Calculated properties

| Formula | Space group | System | Functional | Remark | Result | experiment |
|---|---|---|---|---|---|---|
| (11-20) rhombohedral Sn2SSe surface | R-3m, no. 166 | 4.1 Å film | HSE06 | - | electron affinity 3.4 eV | - |
| (0001) hexagonal hafnium antimonide Hf3Sb surface | P63/mmc, no. 194 | 5.2 Å film | LDA | - | work function 4.3 eV | - |
| rhombohedral WS2 | - | - | LDA | - | volume 17 Å³ per atom | volume 17.74 Å³/atom (diffraction) |
| 2H-SiC | P63mc | (10-10) surface, 10.7 Å film, hydrogen-capped | r²SCAN+D4 | doubtful: it includes the strain energy of another functional's geometry | surface energy relative to the bulk and H2 molecules 0.159 J/m² | - |
| SnSiSe4 | - | two-dimensional (2D) nanosheet | PW91 | doubtful | density of states within about 0.4 eV of the Fermi level 0.132 states/eV per atom | - |
| (100) monoclinic Hf6CN5 surface | C2/m, no. 12 | 13.5 Å film | r²SCAN | - | density of states within about 0.2 eV of the Fermi level 0.244 states/eV per atom | - |
| (111) bcc Mo surface | - | 4.6 Å film | PET-OMAD-S (machine-learned potential) | - | surface energy 3.3 J/m² | Mo (bcc, Im-3m): mean surface energy 2.2 J/m² |
| NiCuSe2S2 | P2/m | (110) surface, 11.6 Å film | PBE | doubtful: it includes the strain energy of another functional's geometry | surface energy 0.1 J/m² | - |
| Sn2GeSi | P3m1 | - | LDA | - | bulk modulus 58 GPa | - |
| SiGe | P-3m1 | Pb substituting for Ge (next to 4 Si), 1 in 16 | PBE | - | calculated widest gap near the Fermi level 0.378 eV; calculated gap between filled and empty levels 0.378 eV | Si0.5Ge0.5 (alloy, amorphous): optical gap 1.45 eV (film, hydrogenated a-Si,Ge:H, about 50 at.% Ge, glow discharge, Tauc plot) |
| NiAs-type PtBi | P63/mmc | - | LDA | - | density of states within about 0.4 eV of the Fermi level 0.460 states/eV per atom | - |
| (11-20) trigonal aluminum yttrium oxide AlYO3 surface | P3m1, no. 156 | 9.9 Å film | LDA | - | ionization potential 5.0 eV | - |